Compound	Symmetry	System	measured	Functional	Average volume per atom [Å³/atom]
cubic WCu	Pm-3m	-	-	MACE-MPA-0 (machine-learned potential)	13.7
cubic RbOs2O6	Fd-3m	under biaxial strain of +2% in the (001) plane	unstrained RbOs2O6 (Fd-3m): volume = 14.34 Å³/atom (2 K, diffraction)	PET-OMat-S (machine-learned potential)	15.3
hexagonal silicon carbide	P63/mmc	-	SiC (24-layer polytype, R3m): volume = 10.37 Å³/atom (diffraction)	PBE+D3(BJ)	8.3
rhombohedral Ga4PAs3	R3m	under biaxial strain of -0.5% in the (0001) plane	-	DFT-PBE	22.8
rhombohedral BaAl2ZrO6	R32	-	-	SevenNet-0 (machine-learned potential)	11.1
HfMn6Sn6	P6/mmm	-1.5% uniaxial strain along [0001]	-	DFT-PBEsol	16.4
NbRu11	R32	-	-	DFT-PBE	14.1
CsCl-type ZrRu	-	-	volume = 17.21 Å³/atom (diffraction)	DFT-PBE	17.4
trigonal GeSi2	P3m1	-	-	GFN1-xTB (tight binding)	22.7
monoclinic Ga2AlSbAs2	Pm	-	-	r2SCAN+rVV10	24.5
SnSi6C7	R3m	+2% biaxial strain in the (0001) plane	-	DFT (r2SCAN)	11.5
hexagonal VMoN2	P-6m2	-	-	DFT-PBEsol	9.1
orthorhombic Ni6AlBi	Pmm2	-	-	PET-OMat-S (machine-learned potential)	12.6
beta′-AgZn	-	under biaxial strain of -2.25% in the (001) plane	unstrained AgZn (Pm-3m): volume = 15.72 Å³/atom (diffraction)	DFT-PBE	16.2
monoclinic cadmium metastannate	C2/m	under biaxial strain of -3% in the (001) plane	-	PET-OMAD-S (machine-learned potential)	12.7
Ba2NbSnO6	P4/mmm	-	-	SevenNet-l3i5 (machine-learned potential)	14.7
HfCu5	F-43m	at 10 GPa	-	PET-OMat-S (machine-learned potential)	12.5
TiSiC2	P63mc	-	-	DFT-PBEsol	11.6
hexagonal tungsten disilicide	P6222	under biaxial strain of +0.75% in the (10-10) plane	unstrained WSi2 (I4/mmm): volume = 13.48 Å³/atom (diffraction)	PET-OMAD-S (machine-learned potential)	13.5
Ti2NbGe6	C222	-1% biaxial strain in the (010) plane	-	DFT (r2SCAN)	15.6
cubic Co7Ga6Ge2	Fd-3m	-	-	DFT-PBE	12.6
Zr3Nb2N5	R-3m	at 3 GPa	-	DFT (LDA)	11.0
MnNi4Co5	P3m1	-1.5% uniaxial strain along [1-100]	-	PET-OMat-S (machine-learned potential)	10.7
LiNiGa2	Fm-3m	-	-	SevenNet-0 (machine-learned potential)	13.0